First-principles data

CuInSSe [Cc] | MACE-MPA-0+D3(BJ) (machine-learned potential) | atomic volume 22.7 Å^3/atom
HfPt2SSe5 [Cm] | PBE+D3(BJ) | atomic volume 21.4 Å^3/atom
β-plumbous oxide | MACE-MPA-0+D3(BJ) (machine-learned potential) | atomic volume 19.4 Å^3/atom; vs measured: volume 19.08 Å³/atom (diffraction)
Pt2Ni3Cu [P2/m] | LDA | atomic volume 11.9 Å^3/atom
MgZnSi2P3N [P1] | PBE | atomic volume 17.5 Å^3/atom
TiO [P-62m] | PBE | atomic volume 10.5 Å^3/atom; vs measured: TiO (Fm-3m): volume 9.89 Å³/atom (diffraction)
YRh5 [P6/mmm] | SevenNet-l3i5 (machine-learned potential) | atomic volume 17.2 Å^3/atom; vs measured: volume 16.38 Å³/atom (diffraction)
TiGeO4 [Cmmm] | PBEsol | atomic volume 9.9 Å^3/atom
Sn4SeSO6 [R3m] | MACE-MPA-0 (machine-learned potential) | atomic volume 17.4 Å^3/atom
tungsten sulfide selenide (WSeS) [C2/m] | PBE+D3(BJ) | atomic volume 18.7 Å^3/atom
PtNiGe2 [Pmn21] | PBEsol | atomic volume 14.7 Å^3/atom
ZrSnSi2O8 [Immm] | RPBE | atomic volume 10.7 Å^3/atom
BiSb3Te6 [Pm] | PBE+D3(BJ) | atomic volume 32.0 Å^3/atom
CuAgCd [Cmcm] | PBE+D4 | atomic volume 16.9 Å^3/atom
Ta2HfC3 [I4/mmm] | PET-OMat-S (machine-learned potential) | atomic volume 11.6 Å^3/atom
CuMg2GaS4 [I-42m] | SevenNet-0 (machine-learned potential) | atomic volume 21.0 Å^3/atom
MnP-type rhodium monogermanide | CHGNet 0.3.0 (machine-learned potential) | atomic volume 15.5 Å^3/atom; vs measured: volume 15.01 Å³/atom (diffraction)
alpha-quartz GeO2 [P3221] | PBEsol | atomic volume 13.6 Å^3/atom; vs measured: volume 13.54 Å³/atom (298 K, diffraction)
AgAl3 [R-3m] | PET-OMat-S (machine-learned potential) | atomic volume 16.7 Å^3/atom
In2GaAlAs4 [Pmm2] | r2SCAN+D4 | atomic volume 25.2 Å^3/atom
PbSnCl6 [C2] | PET-OMAD-S+D3(BJ) (machine-learned potential) | atomic volume 29.4 Å^3/atom
ordered AgCl0.5Br0.5 [R-3m] | PET-MAD-S 1.6 (machine-learned potential) | atomic volume 22.8 Å^3/atom
ordered Mo0.25W0.75 [Fm-3m] | PBEsol | atomic volume 15.6 Å^3/atom
SnGeSi6O16 [C2] | rigid-ion Morse (force field) | atomic volume 14.8 Å^3/atom
Sc3In3Ga2BAl3N12 [P3] | r2SCAN+D3(BJ)-ATM | atomic volume 12.2 Å^3/atom
Si5C3 [P3m1] | MACE-MPA-0 (machine-learned potential) | atomic volume 12.2 Å^3/atom
Y4HfTi2SnO14 [C2/m] | TPSS | atomic volume 12.4 Å^3/atom
WSTe [R3m] | MACE-MPA-0+D3(BJ) (machine-learned potential) | atomic volume 20.3 Å^3/atom
Ti4PdPt3SnSi3 [R3m] | PET-OMAD-S (machine-learned potential) | atomic volume 17.2 Å^3/atom
zinc blende mercury(II) selenide | LDA | atomic volume 28.4 Å^3/atom; vs measured: volume 28.07 Å³/atom (diffraction)
Mg2Cd2HgTe5 [C2] | r²SCAN | atomic volume 34.7 Å^3/atom
ordered InTe0.5Se0.5 [R3m] | LDA | atomic volume 31.1 Å^3/atom